* CsKF2 [P4/mmm]: PBE+D3 volume 24 Å³ per atom
* Al3Nb3N8 [Pm]: PET-OMat-S+D3(BJ) (machine-learned potential) volume 13 Å³ per atom
* K2NiF4-type dibarium stannate, (110) in-plane biaxial strain of +1.5%: BLYP volume 18 Å³ per atom; vs observed: unstrained Ba2SnO4 (I4/mmm): volume = 16.17 Å³/atom (diffraction)
* hexagonal RuPdSi [P-62m]: MACE-MPA-0 (machine-learned potential) volume 14 Å³ per atom